Simulation summary

Ge7Si2C in No. 160 by MS2 (remark: doubtful: it includes the strain energy of another functional's geometry) -> energy of formation 0.32 eV/atom
Zr3N4 in R-3m by DFT-LDA (remark: doubtful: it includes the strain energy of another functional's geometry) -> energy of formation -2.14 eV/atom
In2Ag2Te3Se in No. 7 by hybrid DFT (HSE06) -> energy of formation -0.44 eV/atom
CdTi4C3 in No. 194 by BEEF-vdW (remark: doubtful: it includes the strain energy of another functional's geometry) -> energy of formation -0.74 eV/atom
Ni3Pt4IrSi4 in No. 6 by BEEF-vdW (remark: doubtful: it includes the strain energy of another functional's geometry) -> energy of formation -0.57 eV/atom
IrTa2O6 in No. 164 by r2SCAN+rVV10 (remark: doubtful: it includes the strain energy of another functional's geometry) -> energy of formation -2.11 eV/atom
Al4AgCo2 in No. 166, FM ordering by DFT (r2SCAN) (remark: doubtful: it includes the strain energy of another functional's geometry) -> energy of formation -0.14 eV/atom
CuLuP2 in No. 129 by hybrid DFT (HSE06) -> energy of formation -0.93 eV/atom
YRbCl2Br2 in No. 160 by DFT (PBEsol) -> energy of formation -2.06 eV/atom
Sc2Au2Cd3 in C2/m by PET-MAD-S 1.6 (machine-learned potential) -> energy of formation -0.51 eV/atom
BiHgBaNa in No. 216 by hybrid DFT (HSE06) -> energy of formation -0.70 eV/atom
SnZn2SiO6 in No. 146 by SevenNet-l3i5 (machine-learned potential) -> energy of formation -1.75 eV/atom
TiNiCuAl in P-3m1 by DFT (PBEsol) -> energy of formation -0.44 eV/atom
USi2 in I41/amd by LAK (remark: doubtful: it includes the strain energy of another functional's geometry) -> energy of formation -0.32 eV/atom; vs measured: formation enthalpy -131 kJ/mol (direct-reaction calorimetry)
HgCuCs4As2 in No. 12 by DFT (PBEsol) -> energy of formation -0.28 eV/atom
Zn4RuLu in No. 216 by DFT (PBEsol) -> energy of formation -0.30 eV/atom
LaNiO3 in Pm-3m by LAK (remark: doubtful: it includes the strain energy of another functional's geometry) -> energy of formation -2.55 eV/atom
Co3Nb3Ge2Si in No. 189 by DFT (PBEsol) -> energy of formation -0.54 eV/atom
Zn2SnMgO4 in No. 25 by r2SCAN+rVV10 (remark: doubtful: it includes the strain energy of another functional's geometry) -> energy of formation -1.85 eV/atom
Zr5Se4 in No. 87 by DFT-LDA (remark: doubtful: it includes the strain energy of another functional's geometry) -> energy of formation -1.23 eV/atom
ZnRhLa in No. 189 by DFT (PBEsol) -> energy of formation -0.61 eV/atom
AlZnCuSc in No. 216 by DFT (r2SCAN) -> energy of formation -0.42 eV/atom
ZnPb3S4 in No. 166 by DFT (r2SCAN) -> energy of formation -0.63 eV/atom
As4Te3 in No. 166 by rev-vdW-DF2 -> energy of formation 0.02 eV/atom
Al4S2Se3Te in No. 6 by r2SCAN+D3(BJ) -> energy of formation -0.92 eV/atom
VRuCoAl in P4mm by DFT (r2SCAN) -> energy of formation -0.51 eV/atom
V3WCo2Ge3 in Amm2 by AM05 (remark: doubtful: it includes the strain energy of another functional's geometry) -> energy of formation -0.27 eV/atom
C16H11ITe in No. 1 by rVV10 -> energy of formation -0.01 eV/atom
Pt3TaS3Se5 in No. 156 by HSE06+D3(BJ) -> energy of formation -0.57 eV/atom
Ga7As4Sb3 in No. 146 by DFT (r2SCAN) -> energy of formation -0.34 eV/atom
B20 cobalt monogermanide by PET-OMat-S (machine-learned potential) -> energy of formation -0.21 eV/atom
Y6P3As2Bi in No. 12 by PET-OMat-S (machine-learned potential) -> energy of formation -1.46 eV/atom